Simulation summary

| crystal | symmetry | system | lab value | method | remark | result |
|---|---|---|---|---|---|---|
| Au2In2TeSe3 | P1 | - | - | DFT (r2SCAN) | - | mean atomic volume 29.0 Å³ per atom |
| ordered HgGa0.5Al0.5 | C2/m | constrained to the Zn2GaAl lattice | - | hybrid DFT (HSE06) | - | lowest zone-center optical phonon frequency (negative if imaginary) 60.65 cm-1 |
| anatase-type ZrO2 | I41/amd | - | ZrO2 (phase not stated): band gap 5.8 eV (gate oxide) | hybrid DFT (HSE06) | - | calculated E_gap 5.58 eV |
| Cs2ThCl4IBr | Cm | - | - | DFT (r2SCAN) | doubtful | directionally averaged hole effective mass (harmonic mean) 5.058 m₀ |
| HfZrInGa intermetallic | P4mm | - | - | SevenNet-l3i5 (machine-learned potential) | doubtful: it relaxed to a cell whose proportions differ from the given one's by over 8% | elastic stiffness constant C44 29.08 GPa; Poisson's ratio from the Hill-averaged bulk and shear moduli 0.398; polycrystalline longitudinal elastic wave velocity vl 3.604 km s⁻¹; transverse acoustic velocity vT in polycrystalline form 1.487 km s⁻¹; elastic-constant Debye temperature TD 183.9 K |
| CaAg2GaGe | I4mm | on the lattice of SrAg2GaGe | - | DFT (PBEsol) | - | lowest zone-center optical phonon frequency (negative if imaginary) 42.18 cm-1 |
| magnesium gallium selenide MgGa2Se4 | I-42m | constrained to the MgAl2Se4 lattice | unstrained MgGa2Se4 (defect chalcopyrite-like, tetragonal, I-4): band gap 2.96 eV (powder, 300 K, UV-Vis-NIR diffuse reflectance) | HLE16 | - | calculated direct gap Eg,dir 2.034 eV |
| sodium ytterbium chloride Na2YbCl4 | I4/mmm | - | - | DFT (PBEsol) | without LO-TO splitting | maximum zone-center phonon frequency (no LO-TO splitting) 271 cm-1 |
| Cs2Pb2I4ClBr | Amm2 | - | - | DFT (PBEsol) | - | average high-frequency dielectric constant 5.474; direction-averaged n(0) 2.340 |
| platinum arsenide PtAs2 | C2/c | - | - | DFT-LDA | without LO-TO splitting | maximum zone-center phonon frequency (no LO-TO splitting) 296 cm-1 |
| Hf2TiS5Se | Cm | ε_[100] = +1.5%, uniaxial | - | PET-OMAD-S+D3(BJ) (machine-learned potential) | - | mean atomic volume 19.7 Å³ per atom |
| Nb2CP2 | C2/m | - | - | vdW-DF3-opt2 | - | density of states within about 0.2 eV of the Fermi energy 0.300 states/eV per atom |
| Ga2In2Te5Se | Cm | - | - | r²SCAN+D3(BJ) | - | calculated E_gap 0.67 eV |
| silver titanium telluride Ag4TiTe4 | I-42m | - | - | hybrid DFT (HSE06) | - | calculated E_gap 1.56 eV |
| ordered Sr0.5Ca0.5S | P4/mmm | +3% biaxial strain parallel to (001) | - | DFT (r2SCAN) | - | E_strain 17.41 meV/atom; mean in-plane normal stress in the tension-positive convention 3.485 GPa |
| gallium niobium oxide GaNbO4 | I-4 | - | - | BLYP | - | calculated direct gap Eg,dir 4.680 eV |
| CaLa2SiN | P4/mmm | - | - | PET-MAD-S 1.6 (machine-learned potential) | - | elastic stiffness constant C44 49.11 GPa; Poisson's ratio from the Hill-averaged bulk and shear moduli 0.239; polycrystalline longitudinal elastic wave velocity vl 5.193 km s⁻¹; transverse acoustic velocity vT in polycrystalline form 3.042 km s⁻¹; elastic-constant Debye temperature TD 348.0 K |
| AlBN2 | Pmn21 | +2% biaxial strain in the (100) plane | - | DFT (r2SCAN) | - | cell length a 2.805 Å; lattice constant b 5.117 Å; unit-cell parameter c 4.608 Å; mass density 3.304 g/cc; mean nearest-neighbor separation 1.662 Å; shortest center-to-vertex distance in the N coordination polyhedron 1.568 Å |
| rubidium barium phosphide RbBaP | P6_3/mmc | - | - | LAK | - | effective mass of electrons 0.36 m₀ |
| Cs2Li2SSe | P4mm | - | - | DFT (PBEsol) | - | directionally averaged hole effective mass (harmonic mean) 1.052 m₀; polycrystalline shear modulus in the Voigt-Reuss-Hill approximation 14.21 GPa; Hill-averaged Young's modulus 34.95 GPa; elastic stiffness constant C11 43.93 GPa; elastic stiffness constant C12 10.84 GPa |
| WNi3In2 | P4/mmm | on the lattice of WNi3Mg2 | - | DFT (r2SCAN) | - | calculated E_gap 0.00 eV |
| Y2RuNi3 intermetallic | R-3m | - | - | PET-OMat-S (machine-learned potential) | - | elastic stiffness constant C44 42.11 GPa; Poisson's ratio from the Hill-averaged bulk and shear moduli 0.336; polycrystalline longitudinal elastic wave velocity vl 4.863 km s⁻¹; transverse acoustic velocity vT in polycrystalline form 2.415 km s⁻¹; elastic-constant Debye temperature TD 320.8 K |
| ordered CdS0.25Te0.75 | R3m | - | - | DFT (PBEsol) | doubtful | lattice thermal conductivity parallel to c (300 K) 3.027 W/m·K |
| calcium tin oxide Ca2SnO4 | Pbam | - | - | MS1 | doubtful: it includes the strain energy of another functional's geometry | E_form -2.60 eV per atom |
| potassium palladium platinum telluride K2PdPt2Te4 | Fmmm | - | - | DFT (PBEsol) | - | E_form -0.55 eV per atom |
| Ga2Al3As5 | R3m | on the lattice of Ga2Al3P5 | - | hybrid DFT (HSE06) | - | calculated E_gap 1.75 eV |
| K2HfCl2I4 | C2/m | ε = +2.4% along [001], all other strain components zero | - | evGW@r²SCAN | - | calculated E_gap 5.11 eV |
| Zn3LaAl8 | P3m1 | - | - | MACE-MPA-0 (machine-learned potential) | without LO-TO splitting | maximum zone-center phonon frequency (no LO-TO splitting) 407 cm-1 |
| Zr3TaC2N2 | R-3m | - | - | DFT (PBEsol) | - | elastic stiffness constant C33 483.3 GPa; elastic stiffness constant C44 213.7 GPa; Poisson's ratio from the Hill-averaged bulk and shear moduli 0.226; polycrystalline longitudinal elastic wave velocity vl 7.683 km s⁻¹; transverse acoustic velocity vT in polycrystalline form 4.572 km s⁻¹; elastic-constant Debye temperature TD 662.3 K |
| Cu3Ga intermetallic | Fm-3m | - | - | DFT (PBEsol) | - | lowest zone-center optical phonon frequency (negative if imaginary) 156.6 cm-1 |
| AuC2N3 | Cmcm | - | - | DSH | - | calculated E_gap 4.69 eV |
| hafnium indium nitride Hf2InN | R-3m | - | - | DFT (PBEsol) | - | mean atomic volume 16.4 Å³ per atom |